Calculated properties

formula & symmetry & experiment & functional & result \\
\hline
calcite LuBO3 & R-3c & linear thermal expansion coefficient -0.33 10⁻⁶/K (in the basal plane, 293 K, high-temperature powder XRD) & r2SCAN meta-GGA & mean linear thermal expansion at 300 K in the full quasi-harmonic approximation by r2SCAN 3.5 10⁻⁶/K; share of the positive part of the expansion at 300 K that modes with a negative Grüneisen parameter cancel, by r2SCAN 14 %; thermoelastic relaxation strength at 300 K by r2SCAN 2.09 parts per thousand \\
cubic Al$_{8}$Ir$_{16}$HfSc$_{7}$ & Fm-3m & - & r2SCAN meta-GGA & mean linear thermal expansion at 300 K in the full quasi-harmonic approximation by r2SCAN 7.8 10⁻⁶/K; share of the positive part of the expansion at 300 K that modes with a negative Grüneisen parameter cancel, by r2SCAN 0.00 %; thermal stress on silicon for each kelvin (from the expansion by r2SCAN) 1.82 MPa/K \\
cubic Ni$_{3}$Sb & Pm-3m & - & r2SCAN meta-GGA & mean linear thermal expansion at 300 K in the full quasi-harmonic approximation by r2SCAN 15.5 10⁻⁶/K; share of the positive part of the expansion at 300 K that modes with a negative Grüneisen parameter cancel, by r2SCAN 0.00 %; product of Young's modulus and the square of r2SCAN's mean linear expansion at 300 K 37.6 J/(m³ K²) \\
cubic RhNbGe & F-43m & - & r2SCAN+rVV10 & mean linear thermal expansion at 300 K in the full quasi-harmonic approximation by r2SCAN 6.1 10⁻⁶/K; share of the positive part of the expansion at 300 K that modes with a negative Grüneisen parameter cancel, by r2SCAN 0.00 % \\
rhombohedral Os$_{3}$NiSc$_{2}$ & R-3m & - & r2SCAN meta-GGA & mean linear thermal expansion at 300 K in the full quasi-harmonic approximation by r2SCAN 7.4 10⁻⁶/K; share of the positive part of the expansion at 300 K that modes with a negative Grüneisen parameter cancel, by r2SCAN 0.00 %; mismatch between 8 × 10⁻⁶/K and the mean linear thermal expansion from 300 to 1000 K by r2SCAN 0.5 10⁻⁶/K \\
GaAsO4 & Cmmm & - & r2SCAN meta-GGA & mean linear thermal expansion at 300 K in the full quasi-harmonic approximation by r2SCAN 8.7 10⁻⁶/K; share of the positive part of the expansion at 300 K that modes with a negative Grüneisen parameter cancel, by r2SCAN 0.00 %; ratio of the lattice thermal conductivity to the linear expansion at 300 K in r2SCAN 3.78 MW/m \\
delta-Sb$_{2}$Te & - & - & r2SCAN+rVV10 & mean linear thermal expansion at 300 K in the full quasi-harmonic approximation by r2SCAN 18.6 10⁻⁶/K; share of the positive part of the expansion at 300 K that modes with a negative Grüneisen parameter cancel, by r2SCAN with dispersion forces 2 % \\
orthorhombic Zn$_{2}$Ni & Cmcm & - & r2SCAN meta-GGA & mean linear thermal expansion at 300 K in the full quasi-harmonic approximation by r2SCAN 17.3 10⁻⁶/K \\
3R-cuprous aluminate & - & linear thermal expansion coefficient 11 10⁻⁶/K (delafossite, along a) & r2SCAN meta-GGA & mean linear thermal expansion at 300 K in the full quasi-harmonic approximation by r2SCAN 6.6 10⁻⁶/K; share of the positive part of the expansion at 300 K that modes with a negative Grüneisen parameter cancel, by r2SCAN 0.00 %; ratio of the lattice thermal conductivity to the linear expansion at 300 K in r2SCAN 9.58 MW/m \\
calcite-type aluminum orthoborate & - & - & r2SCAN meta-GGA & mean linear thermal expansion at 300 K in the full quasi-harmonic approximation by r2SCAN 5.4 10⁻⁶/K; share of the positive part of the expansion at 300 K that modes with a negative Grüneisen parameter cancel, by r2SCAN 0.00 %; ratio of the lattice thermal conductivity to the linear expansion at 300 K in r2SCAN 8.36 MW/m \\
cubic Fe$_{23}$Hf$_{6}$ & Fm-3m & - & r2SCAN meta-GGA & mean linear thermal expansion at 300 K in the full quasi-harmonic approximation by r2SCAN 9.6 10⁻⁶/K; share of the positive part of the expansion at 300 K that modes with a negative Grüneisen parameter cancel, by r2SCAN 0.00 % \\
tetragonal dinickel boride & I4/mcm & - & r2SCAN meta-GGA & mean linear thermal expansion at 300 K in the full quasi-harmonic approximation by r2SCAN 10.9 10⁻⁶/K; share of the positive part of the expansion at 300 K that modes with a negative Grüneisen parameter cancel, by r2SCAN 0.00 % \\